First-principles data

trigonal Li3YSc2S3Te3 in P31m, No. 157, (10-10) in-plane biaxial strain of +0.8%
functional: PET-OMAD-S (machine-learned potential)
volume: 24.3 Å3/atom

tetragonal Zr2PbO2 in I4/mmm, No. 139
functional: TM
volume: 16.2 Å3/atom

Ti2MoAlN2 in Imm2, at 12 GPa
functional: LDA
volume: 11.0 Å3/atom

rhombohedral aluminium monotelluride (AlTe) in R-3m, No. 166, initial space group C2/m
functional: r²SCAN+rVV10
volume: 31.4 Å3/atom

tetragonal ordered Cd0.25Mg0.75O in P-4m2, No. 115
functional: r²SCAN-L
volume: 12.9 Å3/atom

tetragonal Zr2As in I4/mmm, No. 139
functional: PET-OMat-S (machine-learned potential)
volume: 19.9 Å3/atom

SrCaBi4O8 in Cm
functional: PET-OMAD-S+D3(BJ) (machine-learned potential)
volume: 16.1 Å3/atom

A-type yttrium sesquioxide in P-3m1, No. 164, (0001) in-plane biaxial strain of +2.4%
functional: PBEsol
volume: 13.5 Å3/atom
measured: unstrained Y2O3 (Ia-3): volume = 14.90 Å³/atom (295 K, diffraction)

tetragonal CsNa2BN2 in I4/mmm, No. 139
functional: r2SCAN
volume: 16.6 Å3/atom

tetragonal LiBaP in P4/nmm, No. 129
functional: HSE06
volume: 24.4 Å3/atom

monoclinic SrZn4S5 in C2/m, No. 12
functional: MACE-MPA-0 (machine-learned potential)
volume: 19.4 Å3/atom

tetragonal ScPdAg in I4mm, No. 107
functional: rev-vdW-DF2
volume: 17.7 Å3/atom